## PdMn4O5 in P2/m
PBE+U results
length of lattice vector a: 5.185 Å
b: 5.607 Å
unit-cell parameter c: 9.103 Å
conventional unit cell angle β: 104.8 deg

## Sc3YLa2O9 in P3m1
r²SCAN results
formation energy from the elements: -3.66 eV per atom

## Ti2AuScO6 in I-42m
r²SCAN results
ρ_calc: 6.595 g/cm3
avg. NN distance r_NN: 2.040 Å
length of lattice vector a: 5.285 Å
unit-cell parameter c: 7.818 Å
average distance from the Au site to its 8 nearest neighbors: 2.603 Å

## HgSiBi2 in P3m1
MACE-MPA-0 (machine-learned potential) results
volume per atom: 36.1 Å^3/atom

## CuGe2 in I4/mcm, started as Fmmm
AM05 results
near-Fermi-level density of states (DOS, window half-width ≈ 0.2 eV): 0.350 states/eV per atom

## In4AuCu7 in P2/m
r²SCAN results
formation energy from the elements: 0.02 eV per atom

## KLaTi2O6 in Amm2
GGA-PBEsol results
remark: doubtful
harmonic mean of the directional hole effective masses: 1.186 m_0

## Sn3HfO8 in P-42m, at 2 GPa
PET-OMAD-S (machine-learned potential) results
volume per atom: 11.1 Å^3/atom

## ordered Sn0.5Ge0.5Se2 in I-4, +1.5% biaxial strain in the (001) plane, other dimensions held
MS2 results
harmonic mean of the directional hole effective masses: 0.559 m_0
total energy per atom referenced to zero strain: 0.902 meV/atom
average in-plane stress (tensile positive): 0.412 GPa

## SbB5N6 in P-6m2
PBE+D3(BJ) results
ρ_calc: 3.249 g/cm3
avg. NN distance r_NN: 1.652 Å
length of lattice vector a: 2.861 Å
unit-cell parameter c: 18.74 Å
average distance from the Sb site to its 3 nearest neighbors: 1.652 Å

## Ti2InS4I in P4/mmm
SevenNet-l3i5 (machine-learned potential) results
formation energy from the elements: -0.82 eV per atom

## NbZrCN in P4/mmm, +3.6% biaxial strain in the (001) plane
GGA-PBEsol results
lowest zone-center optical phonon frequency (negative if imaginary): 182.6 cm-1

## GeSi5 in P-3m1
HSE06 results
computed minimum direct energy gap: 1.482 eV

## CrF2 in P21/c
GGA-PBE results
net spin moment: 1.33 μB/atom

## Cd2Ca2SbAsI2 in Fmm2, +2.4% shear strain between [001] and [100]
PBE0@PBE results
computed band gap: 2.38 eV

## Pd9Fe in P-6m2
EAM (force field) results
bulk modulus K: 186 GPa

## bixbyite-type V2O3
GGA-PBE results
volume per atom: 10.4 Å^3/atom
measured: V2O3 (R-3c): volume 9.91 Å³/atom (diffraction)

## LiBiO3 in R-3c
GGA-PBEsol results
ρ_calc: 7.309 g/cm3
avg. NN distance r_NN: 1.951 Å
length of lattice vector a: 5.404 Å
unit-cell parameter c: 14.22 Å
average distance from the Bi site to its 6 nearest neighbors: 2.113 Å

## Al2MgSiO6 in P-3m1
PBE+D3(BJ) results
length of lattice vector a: 2.902 Å
unit-cell parameter c: 13.93 Å
ρ_calc: 3.308 g/cm3
avg. NN distance r_NN: 1.803 Å
minimum first-shell distance around Al: 1.694 Å
d_max from Al to its first coordination shell: 1.791 Å

## CaBe3O4 in I-42m
PET-OMat-S (machine-learned potential) results
volume per atom: 9.0 Å^3/atom

## ordered YSc0.5In0.5N2 in P2/m, -0.5% biaxial strain in the (010) plane
GGA-PBEsol results
remark: without LO-TO splitting
ω_max(Γ): 577 cm-1

## quartz-type AlAsO4
GGA-PBE results
remark: doubtful
harmonic mean of the directional hole effective masses: 3.892 m_0

## Zn4KPO3 in P-6m2
GGA-PBE results
length of lattice vector a: 6.475 Å
unit-cell parameter c: 4.033 Å
ρ_calc: 4.304 g/cm3
avg. NN distance r_NN: 2.106 Å

## ordered Sn0.5Ge0.5HfO4 in Cmm2, at 2 GPa
r²SCAN results
harmonic mean of the directional hole effective masses: 1.838 m_0